First-principles data

scheelite lanthanum niobate
functional: r2SCAN
ω_max(Γ) without LO-TO splitting: 807 cm-1
dS/dΩ of the strongest Raman line within 120–400 cm⁻¹: 257.6 10⁻⁹ per cm and steradian
total Raman scattering efficiency in the 120–400 cm⁻¹ range (excluding LO modes): 739.0 10⁻⁹ per cm and steradian
peak area of the strongest Raman mode in the 120–400 cm⁻¹ region normalized to the area of the entire spectrum: 21 %
expt.: LaNbO4 (monoclinic fergusonite, C2/c): highest zone-centre phonon 803.4 cm⁻¹ (powder, 300 K, Raman spectroscopy)

CaO₈Rb₂Sn₃ [R3̄m]
functional: r2SCAN
calculated energy band gap: 3.01 eV

BaBiMg₂Sb [Cmcm]
functional: r2SCAN
magnetic moment per atom: 0.00 μB/atom

Ca2MgCd2 [P4/mbm]
functional: r2SCAN
ΔH_f: -0.26 eV per atom

Sn2Nb2O7 [Fd-3m]
functional: r2SCAN
mean effective mass m* of the heavier charge carrier: 4.59 m₀

ClTeY [P2₁/m]
functional: r2SCAN+D4
magnetic moment per atom: 0.00 μB/atom

lanthanum fluoride [R3̄c]
functional: r2SCAN+rVV10
remark: without LO-TO splitting
highest Γ-point phonon frequency: 440 cm-1

AlCY [Cmcm]
functional: PBEsol
phonon-limited (1/ρ)(dρ/dT) at T = 300 K: 0.46 % per K